First-principles data

Within rSCAN, the Sc2InGaO6 (10-10) surface (P-3m1) (film thickness 8.7 Å) is found to have an electron affinity of 3.69 eV.
Within PBEsol, a (001) slab of open-framework Si (Si24) (H-terminated 12.7 Å slab) is found to have an electron affinity of 3.92 eV.
Within PBE0@PBE, the AlN (10-10) surface (film thickness 10.8 Å) is found to have an electron affinity of 2.31 eV. Experimentally, AlN (P63mc) has an electron affinity of 1.9 eV.
the LiF (001) surface (film thickness 17.6 Å) was studied in LDA, where its electron affinity equals 0.86 eV. As measured, LiF (Fm-3m) has an electron affinity of 1 eV (nanostructure, 15 nm nanocrystalline film on Si(001), not epitaxial, (e).
Within r²SCAN+rVV10, an ultrathin sheet of α-GeSe (layer number N = 1) is found to have an electron affinity of 3.34 eV. Experiment gives GeSe (Pnma) an electron affinity of 4.27 eV (ionisation energy less the band gap).
The (100) surface of Pb2CdAs2 (Cmc21) (4.5 Å film) was studied in PBE, where its electron affinity equals 3.15 eV.
An ultrathin sheet of alpha-PtO2 (P-3m1) (thickness of 4 layers) was studied in LDA, where its electron affinity equals 5.74 eV.
Within HSE06@PBE, a sheet of WSTe (R3m) (1 layer) (remark: doubtful) is found to have an electron affinity of 2.71 eV.
Within LDA, a sheet of beta-GaS (P63/mmc) (2 layers) is found to have an electron affinity of 4.26 eV.
Within PBE+D3, the (100) surface of Mg2SnO4 (Pbam) (10.4 Å film) is found to have an electron affinity of 4.81 eV.
The (11-20) surface of CdZnSeTe (R3m) (6.6 Å film) was studied in PBE+D3, where its electron affinity equals 3.77 eV.
the MgCdSSe (11-20) surface (P3m1) (film thickness 8.3 Å) was studied in HSE06@PBE, where its electron affinity equals 3.68 eV.